{"compound": "TiClF2", "space_group": "Cm", "method": "r2SCAN+U", "remark": "the magnetic order is undecided", "magnetic moment per atom [Bohr magnetons per atom]": 0.25}
{"compound": "Co2Ge2Y", "space_group": "I4/mmm", "method": "DFT (r2SCAN)", "bulk modulus [GPa]": 123}
{"compound": "LiTl2FeCl6", "space_group": "Fm-3m", "method": "r2SCAN+U+rVV10", "ρ [g/cm³]": 4.87}
{"compound": "potassium hexafluoroosmate(V)", "space_group": "R-3", "method": "r2SCAN+rVV10", "rigidity modulus [GPa]": 15, "Young modulus [GPa]": 38}
{"compound": "Cl6CoK2V", "space_group": "R-3", "method": "r2SCAN+U", "ρ [g/cm³]": 2.80, "energy relative to competing phases [meV per atom]": 32}
{"compound": "Cs2CoPdF6", "space_group": "Fm-3m", "method": "r2SCAN+U", "V/N [Å^3/atom]": 15.9}
{"compound": "CaCo2MnO6", "space_group": "Cmcm", "method": "DFT (r2SCAN)", "E_form [eV per atom]": -2.00}
{"compound": "Ta3Te2Se4", "space_group": "P3m1", "method": "optB86b-vdW", "calculated bandgap [eV]": 0.00}
{"compound": "ordered CuTe0.5S1.5", "space_group": "Cc", "method": "HSEsol", "calculated Eg (direct) [eV]": 1.96, "calculated energy gap including spin-orbit interaction [eV]": 1.68, "ρ [g/cm³]": 4.96, "energy relative to competing phases [meV per atom]": 12}
{"compound": "Co5O8", "space_group": "R-3m", "method": "r2SCAN+U", "calculated Eg (direct) [eV]": 0.46}
{"compound": "CdCO3", "space_group": "R32", "method": "an optimally tuned hybrid (PBE-based, with a spin-orbit correction)", "calculated band gap indirectness (E_dir − Eg) from the optimally tuned hybrid [eV]": 1.30}
{"compound": "Br6Cs2LiSc", "space_group": "P-3m1", "method": "diffusion Monte Carlo on cohesion (with LDA's fixed nodes, against r2SCAN)", "DMC correction to E_coh [eV per atom]": 0.07}
{"compound": "CaCoRh2Si2", "space_group": "Cmmm", "method": "DFT (r2SCAN)", "V/N [Å^3/atom]": 15.2}
{"compound": "BaTe6U2", "space_group": "Immm", "method": "DFT-PBE", "magnetic moment per atom [Bohr magnetons per atom]": 0.00}
{"compound": "Fe2LiO6Ru", "space_group": "R3", "method": "r2SCAN+rVV10", "ρ [g/cm³]": 5.26, "energy relative to competing phases [meV per atom]": 19, "cohesive energy of the solid [eV per atom]": 5.13}
{"compound": "LiAlSe2", "space_group": "I-42d", "measured": "LiAlSe2 (Pna21): band gap 3.6 eV (powder, optical band gap)", "method": "DFT (r2SCAN)", "calculated bandgap [eV]": 3.54}